Calculated properties

## Cd2HgS2Te (#44), (010) in-plane biaxial strain of +1.5%
PBEsol results
lowest zone-centre optic mode frequency (negative when imaginary): 29.46 cm^-1

## metacinnabar (HgS)
HSE06+D3(BJ) results
remark: doubtful: it includes the strain energy of another functional's geometry
formation energy per atom: -0.3 eV atom⁻¹
experiment: formation enthalpy = -46.7 kJ/mol (298.15 K, critically selected value)

## Pd3Pt3Ag2 (P2/m)
r²SCAN results
density: 15.00 g/cm³
mean NN distance: 2.768 Å
a-axis lattice constant: 4.806 Å
lattice parameter b: 2.779 Å
c lattice constant: 9.414 Å
cell angle beta (conventional cell): 99.49 deg

## RbAlIn2I6 (#146)
r²SCAN results
density: 4.100 g/cm³
mean NN distance: 2.994 Å
a-axis lattice constant: 8.534 Å
c lattice constant: 21.26 Å
average of the 6 shortest interatomic distances from the Al site: 2.787 Å

## Li2Al2Te3Se (#5)
r²SCAN results
hole eff. mass (directional harmonic avg.): 0.523 m₀
frequency of the highest optical mode at Γ in the computed cell: 356.7 cm^-1
ΔE_mix vs. I-42d LiAlSe2 and I-42d LiAlTe2: 9.076 meV/atom

## Ba2LiO2Br (R-3m), on the lattice of Sr2LiO2Br
HISS+SOC results
calculated band gap: 5.1 eV

## Cd4SSe2Te (#115)
PBEsol results
effective mass of electrons: 0.05 m₀

## InCu (#194), at a pressure of 10 GPa
r2SCAN+SOC results
V/N: 17 Å^3/atom